Al13Mn4Si4 [#119]
functional: r²SCAN
length of lattice vector a: 7.584 angstrom
c lattice constant: 10.73 angstrom

wolframite-type gallium tantalate, point defect Se_O (next to 1 Ga and 2 Ta), site fraction 1/16
functional: HSE
calculated widest DOS gap near the Fermi level E_F: 3.071 eV
calculated energy of the lowest unoccupied state relative to the highest occupied state: 3.071 eV
observed: undoped GaTaO4 (P2/c): band gap 4.61 eV (powder, diffuse reflectance)

ordered Ba0.75Ca0.25Te [#65]
functional: optB88-vdW
calculated widest DOS gap near the Fermi level E_F: 1.419 eV
calculated energy of the lowest unoccupied state relative to the highest occupied state: 1.419 eV

Sc3Se [#63]
functional: SevenNet-l3i5 (machine-learned potential)
bulk elastic modulus: 64 GPa

HfPd6Zn5 [#65]
functional: r²SCAN+SOC
remark: doubtful: it includes the strain energy of another functional's geometry
enthalpy of formation: -0.62 eV atom⁻¹

Ca2Zn6Si3 [P31m], neutral Si-on-Zn antisite (4-fold site), 33-atom cell
functional: r²SCAN
average outward breathing displacement of the defect's nearest neighbours: -0.018 angstrom
maximum host-atom displacement: 0.117 angstrom

C4HfNbTi2 [#8]
functional: r²SCAN+D3(BJ)-ATM
enthalpy of formation: -1.00 eV atom⁻¹

Sr2Mg4SnGe3 [P-4m2], neutral Mg vacancy (site 3 of 3), 30-atom cell, from the pure elements
functional: rev-vdW-DF2
remark: doubtful: it includes the strain energy of another functional's geometry
formation enthalpy: 0.35 eV

C2CaRhRu(100) [#119], 11.1 Å slab
functional: rev-vdW-DF2
near-Fermi-level density of states (DOS, window half-width ≈ 0.2 eV): 0.332 states/eV per atom

K2PtSeTe [#12]
functional: GGA-PBEsol
enthalpy of formation: -0.82 eV atom⁻¹

CaWO4 (calcium tungstate) [#13], (010) surface plane, 5.8 Å slab
functional: r²SCAN
ionization potential: 7.87 eV

AuCrPd3(001) [#15], 9.0 Å slab
functional: HSE
remark: not the ground state
near-Fermi-level density of states (DOS, window half-width ≈ 0.2 eV): 0.257 states/eV per atom
spin polarisation of the electronic states near the Fermi level: 21.90 %
maximum site-projected spin moment: 3.853 μ_B